Simulation summary

PBE0@PBE gives orthorhombic Si$_2$CN$_4$ (#41) a calculated band gap of 6.48 eV.
DFT (LDA) predicts that tetragonal SrSnP (100) (#129) (6.5-Å-thick slab) has an electron work function of 3.18 eV.
DFT (PBE) predicts that the W$_{\mathrm{V}}$ defect in VO$_2$(R) (on 1 of 8 sublattice sites) has a mean density of states in a window of roughly ±0.4 eV centred on E$_F$ of 0.470 states/eV per atom, a spin polarisation in the vicinity of the Fermi level of 84.50 %, a total spin moment per cell of 8.999 μB and a highest spin magnetic moment among all atomic sites of 1.062 μB.
DFT (PBEsol) gives the (110) surface of AlN (Fm-3m) (4.3 Å film) a surface energy of 3.72 J/m2.
DFT (PBE) gives the Cl$_{\mathrm{O}}$ defect (site 2 of 4) in orthorhombic ordered Ba$_{0.5}$Sr$_{0.5}$RuO$_3$ (#38) (on 1 of 18 sublattice sites) (remark: doubtful) a total spin moment per cell of 4.26 μB.
PET-OMat-S (machine-learned potential) predicts that tetragonal Ba$_2$Mg$_4$Pb$_3$Sb (#115) has a compression modulus of 33 GPa.
DFT (PBEsol) gives TaVRu2 (P4/mmm) a mean density of states in a window of roughly ±0.2 eV centred on E$_F$ of 0.976 states/eV per atom, a Fermi velocity averaged over the Fermi surface of 3.499 10⁵ m/s, a G$_H$ of 83.72 GPa, a VRH-averaged elastic modulus E of 227.8 GPa, a C11 of 432.4 GPa and a C12 of 161.2 GPa.
DFT (LDA) gives rhombohedral ordered Ga$_{0.5}$In$_{1.5}$O$_3$ (#146) (remark: doubtful: it includes the strain energy of another functional's geometry) a formation enthalpy of -1.94 eV per atom.
WC predicts that the O$_{\mathrm{N}}$ defect (next to 1 Al, 2 Ga and 1 Sc) in monoclinic ordered Sc$_{0.25}$Ga$_{0.25}$Al$_{0.5}$N (#6) (+1.6% biaxial strain in the (001) plane ({10-10} of the parent hexagonal lattice), 25% O doping) (remark: doubtful: the moment doesn't fit the electron count, so bands are partly filled on this k-mesh) has a total spin moment per cell of 0.566 μB and a highest spin magnetic moment among all atomic sites of 0.083 μB.
HSE06@PBE gives a 2D form of MoSeS (remark: doubtful) an IP of 5.56 eV.
DFT (PBE) gives trigonal ordered Ge$_{0.75}$Si$_{0.25}$ (#156) an a-axis lattice constant of 4.012 Å and a c-axis lattice parameter of 6.591 Å.
r²SCAN+D3(BJ) predicts that alpha-Al2O3 (R-3c) has a calculated E$_g$ (direct) of 7.244 eV. Experiment gives it a band gap of 8.8 eV (α, direct).
DFT (PBE) gives the neutral V$_{\mathrm{O}}$ defect (site 2 of 6) in orthorhombic NbZr$_3$O$_8$ (#25) (24-site supercell) a maximum host-atom displacement Δr$_{max}$ of 0.118 Å.
SevenNet-0 (machine-learned potential) predicts that orthorhombic ZrO$_2$ (#29) has a formation enthalpy of -3.35 eV per atom. As measured, ZrO2 (P21/c) has a formation enthalpy of -1101 kJ/mol (at 298.15 K).
DFT (PBEsol) predicts that tetragonal RhCoAl$_2$ (#123) has a formation enthalpy of -0.85 eV per atom.
DFT (PBE) gives monoclinic ordered Al$_{1.5}$In$_{0.5}$BPAs$_2$ (#5) a density of 3.985 g/cm3, a mean nearest-neighbour distance of 2.293 Å, an a-axis lattice constant of 5.363 Å, a b-axis lattice constant of 16.78 Å, a c-axis lattice parameter of 5.362 Å and a cell angle beta (conventional cell) of 90.03 °.
DFT (PBE) gives tetragonal HfTi$_2$N$_3$ (110) (#139) (6.5-Å-thick slab) a mean nearest-neighbour distance of 2.082 Å, a vertical distance between the film's topmost and bottommost nuclei of 4.580 Å and a shortest interatomic distance of 1.996 Å.
hybrid DFT (HSE06) predicts that orthorhombic W$_2$MoSi$_6$ (#21) has a calculated band gap of 0.33 eV.
DFT (LDA) gives orthorhombic LaSO (110) (#64) (10.7-Å-thick slab) (remark: doubtful: it includes the strain energy of another functional's geometry) a surface energy of 1.19 J/m2.
DFT (LDA) gives a 2D form of rhombohedral InSe (#160) (number of layers: 3) an electron affinity χ of 5.05 eV. In the lab, InSe (layered, R3m) shows an electron affinity of 4.45 eV (few layers).
PET-OMat-S (machine-learned potential) predicts that the neutral Cd$_{\mathrm{Te}}$ defect in CdTe (32-atom cell, Cd-rich growth conditions) has a defect formation enthalpy ΔH$_f$ of 1.75 eV.
DFT (PBEsol) gives the (0001) surface of Ta2WCo9 (R-3m) (6.1 Å film) a mean density of states in a window of roughly ±0.2 eV centred on E$_F$ of 1.496 states/eV per atom.
PET-OMat-S (machine-learned potential) predicts that orthorhombic MnFe$_3$B$_2$ (#42) has a compression modulus of 155 GPa.
HSEsol gives rhombohedral Al$_2$CS (11$\bar{2}$0) (#160) (10.4-Å-thick slab) an electron affinity χ of 3.63 eV.
DFT (PBE) predicts that tetragonal ordered Cd$_{0.5}$Zn$_{0.5}$Te (#115) ((001) biaxial strain, ε$_∥$ = -2%) has a calculated maximum bandgap in the neighbourhood of the Fermi energy of 0.723 eV and a calculated energy gap between occupied and unoccupied states of 0.723 eV.
PET-OMAD-S (machine-learned potential) predicts that 211 MAX phase V$_2$AlC (10$\bar{1}$0) (12.5-Å-thick slab) has a surface energy of 3.18 J/m2.
DFT (PBEsol) predicts that Ga3P2Sb (P3m1) has an a-axis lattice constant of 4.001 Å and a c-axis lattice parameter of 9.846 Å.
DFT (PBEsol) gives tetragonal ordered AlAs$_{0.375}$P$_{0.125}$Sb$_{0.5}$ (#119) a theoretical Vickers hardness (H$_v$, empirical model) of 5.098 GPa, a longitudinal sound velocity v$_l$ (polycrystalline) of 5.276 km s⁻¹, an aggregate shear-wave velocity V$_S$ of 2.949 km s⁻¹ and a Debye temperature (elastic) of 331.5 K.
DFT (r2SCAN) gives monoclinic Al$_2$GeSiO$_7$ (#8) an a-axis lattice constant of 6.348 Å, a b-axis lattice constant of 7.811 Å, a c-axis lattice parameter of 4.915 Å and a cell angle beta (conventional cell) of 109.8 °.
DFT (PBE) predicts that the (110) surface of LuTiN2 (P4/mmm) (8.9 Å film) has a mean density of states in a window of roughly ±0.2 eV centred on E$_F$ of 0.232 states/eV per atom.
DFT (LDA) gives beta-MoB$_2$ (11$\bar{2}$0) (7.5-Å-thick slab) (remark: doubtful: it includes the strain energy of another functional's geometry) a surface energy of 3.61 J/m2.
DFT (PBE) predicts that CuAl2-type Ta$_2$Ni (101) (3.8-Å-thick slab) has a surface energy of 2.62 J/m2.